DFT results

When a neutral native mercury interstitial in monoclinic ordered Mg0.25Cd0.5Hg0.25S (#6) (32-site supercell) is calculated with r²SCAN, the maximum displacement of a host atom from its unrelaxed position is 1.555 Å.

We ran HSE on the (010) facet of monoclinic Ga5AlP4As2 (#8) (5.8 Å thick film) and found that its mean nearest-neighbour (NN) spacing is 2.360 Å, its film thickness t from the outermost nuclear positions is 4.454 Å and its shortest interatomic distance is 2.325 Å.

When tetragonal Nb4Ir5Zn (#123) is calculated with r²SCAN+SOC (remark: doubtful: it includes the strain energy of another functional's geometry), the formation energy is -0.53 eV per atom.

We ran r²SCAN on a neutral tantalum-on-titanium antisite defect (6-fold site) in hexagonal Ti3TaC2 (#194) (48-site supercell) and found that its average DOS within approximately ±0.4 eV of the Fermi level is 0.580 states/eV per atom.

When tungsten replacing tantalum in rhombohedral Ta2CSb2 (#166) (1 in every 14 substituted) is calculated with HSE06+D3(BJ), the average DOS within approximately ±0.4 eV of the Fermi level is 0.355 states/eV per atom.

When oxygen replacing fluorine in trigonal Rb2NbF6 (#164) (1 in every 18 substituted) is calculated with r²SCAN+rVV10 (remark: doubtful: the cells may differ in a second way, such as a distortion that only some of them made, so their differences needn't come from the stated change), the average DOS within approximately ±0.4 eV of the Fermi level is 0.031 states/eV per atom.

When cobalt replacing copper in rhombohedral Mg3Y2Cu (#166) (1 in every 4 substituted) is calculated with HSE, the average DOS within approximately ±0.4 eV of the Fermi level is 0.668 states/eV per atom.

When a neutral B vacancy in Ga4BAs4Sb (R3m) (40-atom cell, from the pure elements) is calculated with HSE (remark: doubtful: it includes the strain energy of another functional's geometry), the defect formation energy is 0.37 eV.

When the (110) surface of AmP (Fm-3m) (11.9 Å film) is calculated with GGA-PBEsol, the net spin moment is 3.00 μB per atom.

When rhombohedral Sc3InS (#166) is calculated with r²SCAN, the average DOS within approximately ±0.4 eV of the Fermi level is 0.585 states/eV per atom.

We ran GGA-PBEsol on the (11-20) facet of hexagonal ordered V2In0.5Ga0.5C (#187) (5.9 Å thick film) and found that its workfunction is 3.93 eV.

We ran r²SCAN+rVV10 on the (10-11) facet of rhombohedral La6Al7 (#166) (5.0 Å thick film) and found that its workfunction is 2.74 eV.

We ran GGA-PBEsol on GdP5 (P21/m) and found that its length of lattice vector a is 4.834 Å, its b-axis length is 9.405 Å, its lattice parameter c is 5.333 Å, its mass per unit volume is 4.401 g/cc, its mean nearest-neighbour (NN) spacing is 2.297 Å and its conventional unit cell angle β is 103.7 deg. As measured, GdP5 (P21/m) has a = 4.928, b = 9.446, c = 5.37 Å (diffraction structure determination, on the paper's own axes).

When lutetium replacing yttrium (14-fold site) in hexagonal Y5Ir3 (#193) (1 in every 20 substituted) is calculated with MACE-MPA-0 (machine-learned potential), the energy of substitution is -0.28 eV.

We ran HSE on a neutral vacancy on the gallium sublattice (next to 1 As and 3 Sb) in monoclinic ordered In0.2Ga0.8As0.2Sb0.8 (#8) (30-site supercell) (remark: doubtful) and found that its computed largest spacing between adjacent energy levels near the Fermi level is 0.381 eV.

When Au substituting for Pt in a sheet of PtPdTe3S (1 in 4) is calculated with DFT-LDA (remark: doubtful), the workfunction is 4.57 eV.

When chromium replacing nickel (4-fold site) in tetragonal Ni3S4 (trinickel tetrasulfide) (#141) (1 in every 12 substituted) is calculated with LAK, the average DOS within approximately ±0.4 eV of the Fermi level is 0.554 states/eV per atom.

When S substituting for O (1-fold site) in Ag3AsO4 (R3c) (1 in 16) is calculated with r²SCAN, the energy of substitution is 1.08 eV.

We ran r²SCAN on the (110) facet of tetragonal germanium phosphide (7.5 Å thick film) and found that its surface energy is 0.61 J/m^2.

When Ti3V2N4 (C2/m) is calculated with r²SCAN, the shortest interatomic distance is 1.966 Å.

We ran GGA-PBEsol on a neutral vacancy on the silicon sublattice in tetragonal Fe5Al4Si (#123) (40-site supercell) and found that its average nearest-neighbor outward relaxation at the defect site is -0.043 Å and its maximum displacement of a host atom from its unrelaxed position is 0.053 Å.

We ran GGA-PBEsol on rhombohedral MgB (#166) and found that its average DOS within approximately ±0.2 eV of the Fermi level is 0.233 states/eV per atom and its average Fermi velocity is 7.038 10⁵ m/s.

We ran GGA-PBEsol on Rh3In (P63/mmc) and found that its computed energy band gap is 0.00 eV.

We ran TASK on the (101) facet of tetragonal Nb2Si (#140) (7.8 Å thick film) and found that its workfunction is 3.32 eV.